Calculated properties

PBE linear response, mean field gives Fe₂Ir₂Al in I4/mmm (transition: Curie) a T_C^MFA (linear response) of 1057 K.
r²SCAN+rVV10 gives Fr₂Ac₃SbPo₄ in R-3m a ρ of 7.38 g/cm3 and a signed distance to the hull of all other phases (positive above) of 4 meV/atom.
r²SCAN+D4 predicts that CN₄S₃ in P1 has a net magnetic moment μ of 0.00 μB/atom.
LDA predicts that RuNb₃Se₆ in P6₃22 has a net magnetic moment μ of 0.00 μB/atom.
r2SCAN gives Na₂ZnCo₂O₅ in C2/m a B of 162 GPa, a modulus of rigidity of 97 GPa and a Young modulus of 243 GPa.
r2SCAN predicts that Li₄Cr₂Ti₃O₁₁ in C2/m has an atomic volume of 9.7 Å³ per atom.
r2SCAN predicts that LuY₂H₄ in Immm has a net magnetic moment μ of 0.00 μB/atom.
PBEsol predicts that ZrSiSb in P4/nmm (compare: mixture) has a V_PBEsol of 19.80 Å³ per atom and an E_f (PBEsol) of -0.686 eV atom⁻¹.
G0W0 from r²SCAN, before the exciton gives NaLiBa2H6 in Fm-3m a calculated G0W0 band gap without excitonic effects of 4.17 eV.
r2SCAN predicts that U₄BN₄ in Cmcm has an atomic volume of 13.8 Å³ per atom.
HSE06 predicts that PtBS in P21/c has a calculated E_gap of 0.99 eV.
r2SCAN predicts that ThCuSn in P6₃/mmc has a formation enthalpy of -0.50 eV atom⁻¹.
r²SCAN+rVV10 predicts that KAg₂BS₃ in P2/c has a net magnetic moment μ of 0.00 μB/atom.
r²SCAN+U predicts that KBiFe2O5 in P4/mmm has a ρ of 6.23 g/cm3 and a signed distance to the hull of all other phases (positive above) of 12 meV/atom.
r2SCAN gives CoZnAl₂ in P4/mmm a formation enthalpy of -0.23 eV atom⁻¹.
r2SCAN predicts that Cs₂NaLaAs₂ in Ibam has a formation enthalpy of -0.92 eV atom⁻¹.
r2SCAN predicts that ScNbNi₂Sn₂ in R3m has a formation enthalpy of -0.58 eV atom⁻¹.
r2SCAN gives Cs2CN2 in C2/m a net magnetic moment μ of 0.00 μB/atom.
r2SCAN gives ThMn₂GaGe in P4/nmm a maximum local magnetic moment of 3.66 μ_B, a spontaneous magnetization of 0.00 T, a magnitude of the spin polarization at the Fermi level of 0.0 % and a magnetic energy difference ΔE = E_other − E_FM (lowest-energy other order) of -69 meV per magnetic atom.
r2SCAN predicts that Li₁₄N₅ in C2 has a net magnetic moment μ of 0.05 μB/atom.
r2SCAN predicts that KTl in Fd-3m has a calculated E_gap of 0.00 eV.
r2SCAN gives K₄PbO₃ in P2₁ an atomic volume of 21.5 Å³ per atom. When K4PbO3 (Pbca) is measured, the volume is 21.81 Å³/atom (diffraction).
r2SCAN predicts that NbB₃ in C2/m has a calculated E_gap of 0.00 eV.
HSE06 gives Sm₂MnTiO₆ in P2₁/c (remark: 4f levels left out) a calculated direct gap E_g^dir of 3.24 eV.